DFT results

crystal & space group & case & method & remark & result & measured \\
\hline
mu-Ta$_7$Co$_6$ & - & +3% uniaxial deformation along [0001] & r2SCAN & - & mean atomic volume 14.3 A^3/atom & - \\
Zn$_7$Al & Fm$\bar{3}$m, No. 225 & - & WC & - & D(E) averaged from about 0.2 eV below to about 0.2 eV above E$_F$ 0.278 states/eV per atom & - \\
Ag$_2$Te (silver telluride) & Cmcm, No. 63 & - & r2SCAN & doubtful & bulk modulus 29 GPa & Ag2Te (monoclinic beta-Ag2Te, P21/c): bulk modulus = 66.48 GPa (powder, 300 K, high-pressure XRD) \\
YAg$_2$Sb & P6$_3$/mmc, No. 194 & keeping the YPd$_2$Sb lattice & r2SCAN & - & average nearest-neighbor distance 2.789 angstrom; ⟨d⟩ from the Ag site to its 11 NNs 2.968 angstrom & - \\
C$_6$H$_4$F$_8$N$_2$O$_6$ & P$\bar{1}$, No. 2 & at 0.5 GPa & HSE06+D3 & - & computed direct gap E$_g$,dir 6.372 eV & - \\
Re$_3$Pt$_{12}$Cu & P4/mmm, No. 123 & [001], [100] shear strain component = +4.5% & HSE06 & - & D(E) averaged from about 0.4 eV below to about 0.4 eV above E$_F$ 0.844 states/eV per atom; strain energy 12.00 meV/atom; τ$_{shear}$ 5.747 GPa & - \\
AuSe$_2$Br$_6$ & P$\bar{1}$, No. 2 & at 3 GPa & r2SCAN+D3(BJ) & - & D(E) averaged from about 0.2 eV below to about 0.2 eV above E$_F$ 0.301 states/eV per atom & - \\
CaMoF$_6$ & R$\bar{3}$m, No. 166 & - & r2SCAN & - & mean atomic volume 12.7 A^3/atom & - \\
Co3Ge2S2 & R-3m & +2.25% shear strain between [0001] and [1-100] & LDA & - & magnetization M 0.07 μB/atom & - \\
La3Ni2N6 & I4/mmm & at 1.5 GPa & r2SCAN & doubtful: the average over energy may be far from the value at the Fermi level itself, and can even change the other way & D(E) averaged from about 0.4 eV below to about 0.4 eV above E$_F$ 0.537 states/eV per atom & - \\
Br & Pbcm & - & SCAN+rVV10 & doubtful & hole eff. mass (directional harmonic avg.) 1.974 m₀ & - \\
BaRu$_2$AsP & I4mm, No. 107 & - & r2SCAN & - & second-order elastic constant C$_{33}$ 99.23 GPa; second-order elastic constant C$_{44}$ 32.89 GPa; ν$_{VRH}$ 0.279; isotropic aggregate V$_P$ 4.640 km s⁻¹; isotropic aggregate V$_S$ 2.570 km s⁻¹; Debye temperature Θ$_D$ from the average sound velocity 310.5 K & - \\
HfAu$_5$ & Cmmm, No. 65 & keeping the HfRh$_5$ lattice & r2SCAN & - & average nearest-neighbor distance 2.735 angstrom; ⟨d⟩ from the Au site to its 12 NNs 2.747 angstrom & - \\
Ti$_4$Fe & I4/m, No. 87 & - & LDA & doubtful: it includes the strain energy of another functional's geometry & formation energy -0.17 eV atom⁻¹ & - \\
HfTi$_2$Pt & Ama2, No. 40 & - & PBEsol & - & formation energy -0.62 eV atom⁻¹ & - \\
Cs$_2$MnF$_6$ (cesium hexafluoromanganate(IV)) & P$\bar{3}$m1, No. 164 & (0001) biaxial strain, ε = +2% & r2SCAN & - & magnetization M 0.33 μB/atom & - \\